DFT results

hexagonal Sn$_{3}$Cu$_{2}$In intermetallic (#187) by mBEEF -> D(E) averaged from about 0.2 eV below to about 0.2 eV above E$_{F}$ 0.398 states/eV per atom
Mo3AsP2 (P-6m2), on the lattice of Ta3AsP2 by DFT (LDA) -> D(E) averaged from about 0.2 eV below to about 0.2 eV above E$_{F}$ 0.487 states/eV per atom
BaCaH2O2At2 (Cm) by DFT-r2SCAN -> volume per atom 25.7 Å³ per atom
tetragonal Be$_{2}$STe (#122), +1.2% (001) biaxial strain by DD-RSH-CAM -> calculated direct band gap 3.187 eV
orthorhombic TiMo$_{2}$Sn intermetallic (#40) by HSE03 -> D(E) averaged from about 0.2 eV below to about 0.2 eV above E$_{F}$ 0.349 states/eV per atom
cubic LaPt$_{3}$ intermetallic (#221) by PET-OMat-S (machine-learned potential) -> volume per atom 19.0 Å³ per atom [experiment: volume 16.91 Å³/atom (diffraction)]
tetragonal ScPS (#129) by PET-OMat-S (machine-learned potential) -> lowest optical phonon frequency at Γ (imaginary shown as negative) -178.4 cm-1
tetragonal In$_{3}$BSb$_{4}$ (#121) by MACE-MPA-0 (machine-learned potential) -> elastic stiffness constant C$_{44}$ 25.49 GPa, VRH Poisson's ratio 0.335, H$_{V}$ (empirical estimate) 2.708 GPa, polycrystalline longitudinal sound velocity 3.572 km/s, polycrystalline transverse sound velocity 1.781 km/s, Debye temperature derived from elastic moduli 189.6 K